Calculated properties

In₂AuSn in No. 156
functional: PBE
remark: doubtful
lattice constant a: 3.621 Å
lattice constant c: 9.142 Å

Na2Mg5Sn3 in I4/mmm, +2.25% biaxial strain in the (001) plane
functional: PBEsol
lattice constant a: 4.762 Å
lattice constant c: 22.82 Å
density: 3.361 g/cm³
mean distance to the nearest neighbour: 2.979 Å
shortest distance from Mg to its first shell of neighbours: 2.860 Å
longest distance from Mg to its first shell of neighbours: 3.538 Å

TiNbCSi in No. 160, pressurized to 2.5 GPa
functional: PBE
lattice constant a: 3.067 Å
lattice constant c: 19.86 Å
density: 5.571 g/cm³
mean distance to the nearest neighbour: 2.280 Å
shortest distance from Nb to its first shell of neighbours: 2.184 Å
longest distance from Nb to its first shell of neighbours: 2.184 Å

Sc2InGaO6 in R3, -1.2% uniaxial strain along [11-20]
functional: PBEsol
lattice constant a: 5.276 Å
lattice constant c: 14.23 Å
density: 5.424 g/cm³
mean distance to the nearest neighbour: 2.011 Å
shortest distance from In to its first shell of neighbours: 2.118 Å
longest distance from In to its first shell of neighbours: 2.282 Å

SrCuOS in No. 63
functional: PBEsol
lattice constant a: 4.017 Å
lattice constant b: 17.60 Å
lattice constant c: 4.158 Å
density: 4.501 g/cm³
mean distance to the nearest neighbour: 2.136 Å

Sc2InAlN4 in P4/mmm
functional: PBEsol
lattice constant a: 3.144 Å
lattice constant c: 8.895 Å
density: 5.435 g/cm³
mean distance to the nearest neighbour: 2.104 Å

Ti₂PtPdSi₄ in No. 6
functional: r²SCAN
lattice constant a: 4.718 Å
lattice constant b: 3.767 Å
lattice constant c: 6.633 Å
density: 7.178 g/cm³
mean distance to the nearest neighbour: 2.435 Å
β of the conventional cell: 90.66 °

PtTl₄ in No. 229, pressurized to 2 GPa
functional: r²SCAN
lattice constant a: 6.536 Å
density: 12.04 g/cm³
mean distance to the nearest neighbour: 2.830 Å
shortest distance from Tl to its first shell of neighbours: 2.830 Å
longest distance from Tl to its first shell of neighbours: 2.830 Å
change in volume: -4.423 %

L12 PtNi3 in Pm-3m, at 6 GPa
functional: PBE
lattice constant a: 3.622 Å
density: 12.97 g/cm³
mean distance to the nearest neighbour: 2.561 Å
shortest distance from Ni to its first shell of neighbours: 2.561 Å
longest distance from Ni to its first shell of neighbours: 2.561 Å
change in volume: -2.662 %
measured: PtNi3 (cP4, Pm-3m) at ambient pressure: a = 3.67 Å

ordered Sn₀.₁Si₀.₄Ge₀.₅ in No. 8, +2.4% uniaxial deformation along [001]
functional: PBEsol
lattice constant a: 13.29 Å
lattice constant b: 3.990 Å
lattice constant c: 10.04 Å
density: 4.286 g/cm³
mean distance to the nearest neighbour: 2.433 Å
shortest distance from Ge to its first shell of neighbours: 2.399 Å

EuFe4Al8 in I4/mmm
functional: PBE+U
lattice constant a: 8.793 Å
lattice constant c: 5.055 Å
measured: a = 8.846, c = 5.084 Å (CeMn4Al8 type)

W2MoS6, sheet
functional: PBEsol
lattice constant a: 3.145 Å
lattice constant b: 16.34 Å
mean distance to the nearest neighbour: 2.394 Å
height between the outermost atoms: 3.131 Å

Sr₃IrMnO₇ in No. 107
functional: PBE+U
lattice constant a: 3.926 Å
lattice constant c: 20.65 Å

ordered Cd₀.₇₅Zn₀.₂₅Te in No. 8, (001) in-plane biaxial strain of +1.5%
functional: r²SCAN
lattice constant a: 17.15 Å
lattice constant b: 4.616 Å
lattice constant c: 7.823 Å
density: 5.575 g/cm³
mean distance to the nearest neighbour: 2.758 Å
shortest distance from Cd to its first shell of neighbours: 2.808 Å

polar orthorhombic zirconia, (001) in-plane biaxial strain of -1%
functional: PBEsol
lattice constant a: 5.205 Å
lattice constant b: 5.004 Å
lattice constant c: 5.108 Å
density: 6.151 g/cm³
mean distance to the nearest neighbour: 2.060 Å
shortest distance from Zr to its first shell of neighbours: 2.028 Å
measured: ZrO2 (Pca21): a = 5.26, b = 5.068, c = 5.077 Å (diffraction, on the paper's own axes); unstrained ZrO2 (phase not stated): density 5.73 g/cm³ (free from Hf)

WSSe in No. 187
functional: PBE+D3(BJ)
lattice constant a: 3.214 Å
lattice constant c: 12.46 Å
density: 8.781 g/cm³
mean distance to the nearest neighbour: 2.473 Å

TiV2NbO8 in Cmm2
functional: PBE
lattice constant a: 6.565 Å
lattice constant b: 6.615 Å
lattice constant c: 5.932 Å
density: 4.778 g/cm³
mean distance to the nearest neighbour: 1.920 Å

Rb₂WBr₆ in No. 225
functional: PBE
lattice constant a: 10.73 Å
density: 4.486 g/cm³
mean distance to the nearest neighbour: 2.823 Å
measured: a = 10.489 Å (diffraction)

Zn₇SSe₆ in No. 44, -1.2% uniaxial deformation along [100]
functional: PBEsol
lattice constant a: 3.912 Å
lattice constant b: 27.72 Å
lattice constant c: 5.634 Å
density: 5.237 g/cm³
mean distance to the nearest neighbour: 2.402 Å
shortest distance from S to its first shell of neighbours: 2.331 Å

GeSi₃C₃Sn in No. 8
functional: r²SCAN
lattice constant a: 11.08 Å
lattice constant b: 3.364 Å
lattice constant c: 6.020 Å
density: 4.678 g/cm³
mean distance to the nearest neighbour: 1.983 Å
β of the conventional cell: 99.51 °

RuCoAl₂ in No. 4, (100) in-plane biaxial strain of +3%
functional: LDA
lattice constant a: 4.528 Å
lattice constant b: 4.764 Å
lattice constant c: 4.803 Å
density: 6.860 g/cm³
mean distance to the nearest neighbour: 2.402 Å
shortest distance from Ru to its first shell of neighbours: 2.434 Å

CsMgGdS₃ in No. 63
functional: PBE+U
lattice constant a: 4.169 Å
lattice constant b: 15.65 Å
lattice constant c: 10.96 Å

ordered Mg₀.₂₅Zn₀.₇₅O in No. 156, pressurized to 3 GPa
functional: PBEsol
lattice constant a: 3.229 Å
lattice constant c: 20.59 Å
density: 5.081 g/cm³
mean distance to the nearest neighbour: 1.960 Å
shortest distance from Mg to its first shell of neighbours: 1.946 Å
longest distance from Mg to its first shell of neighbours: 1.968 Å

ordered Ge₀.₂₅Si₀.₇₅ in No. 160, pressurized to 1 GPa
functional: PBE
lattice constant a: 3.904 Å
lattice constant c: 19.12 Å
density: 3.097 g/cm³
mean distance to the nearest neighbour: 2.374 Å
shortest distance from Si to its first shell of neighbours: 2.358 Å
longest distance from Si to its first shell of neighbours: 2.422 Å